[PBE] MgV2O6 [C2/m]: total (electronic + ionic) dielectric constant = 12.1
[SevenNet-0 (machine-learned potential)] Mg₃CdCu₄O₈ [Amm2]: lowest zone-center optical phonon frequency (negative if imaginary) = 59.90 cm-1
[MACE-MPA-0 (machine-learned potential)] Sn₃HfO₈ [R-3]: formation energy = -2.19 eV per atom
[MS2] delta-GaSe [P63mc]: calculated direct gap Eg,dir = 1.295 eV; vs experimental value: GaSe (P63mc): band gap 3.0 eV (film, 2 layers, 77 K, scanning tunnelling spectroscopy)
[PBE] common salt (NaCl) [Fm-3m], same cell size and shape as NaBr (remark: doubtful): total (electronic + ionic) dielectric constant = 17.5; vs experimental value: unstrained NaCl (halite, Fm-3m): static permittivity 5.9 (at 1 MHz)
[PET-MAD-S 1.6 (machine-learned potential)] Ti2Si3C5 [R3m]: bulk modulus K = 186 GPa
[PBEsol] InGaPSb [Pmm2]: lowest zone-center optical phonon frequency (negative if imaginary) = 50.69 cm-1
[PBE] tin(IV) oxide (SnO₂) [P6₂22]: E − E(R32) = 20.89 meV/atom
[PBEsol] lutetium orthotantalate (LuTaO₄) [P-4m2], at 12 gigapascals: lowest zone-center optical phonon frequency (negative if imaginary) = -96.43 cm-1
[PBE] In₃GaAs₂Sb₂ [P-4m2]: volume = 31.4 Å³ per atom
[PBE] MgGeV₂O₈ [Amm2], same cell size and shape as MgSiV₂O₈: calculated direct gap Eg,dir = 0.782 eV
[EAM (force field)] Cu₂Co₃Pt [Cmmm] (remark: doubtful: it relaxed to a cell whose proportions differ from the given one's by over 8%; without LO-TO splitting): highest phonon wavenumber at q = 0 (without LO–TO splitting) = 292 cm-1